La4Co3Zn (Pmm2) by PBEsol → near-Fermi-level density of states (DOS, window half-width ≈ 0.2 eV) 1.149 states/eV per atom, electron spin polarization in an energy window around E$_{F}$ -6.00 %, maximum spin magnetic moment on a single atom 0.504 μB
SrB$_{2}$S$_{4}$ (R-3) by HSE06 → atomic volume 23 Å³/atom; vs measured: volume 21.93 Å³/atom (diffraction)
Cd$_{3}$Be$_{3}$SeTe$_{5}$ (P3m1) by MACE-MPA-0 (machine-learned potential) → elastic stiffness c44 13.72 GPa, Hill-averaged Poisson ratio 0.326, polycrystalline P-wave velocity 3.742 km/s, aggregate shear-wave velocity V$_{S}$ 1.901 km/s, Θ$_{D}$ (elastic) 208.2 K
GaNi$_{6}$Mg (P4/mmm) by MACE-MPA-0 (machine-learned potential) → elastic stiffness c44 100.4 GPa, Hill-averaged Poisson ratio 0.299, polycrystalline P-wave velocity 5.416 km/s, aggregate shear-wave velocity V$_{S}$ 2.900 km/s, Θ$_{D}$ (elastic) 422.9 K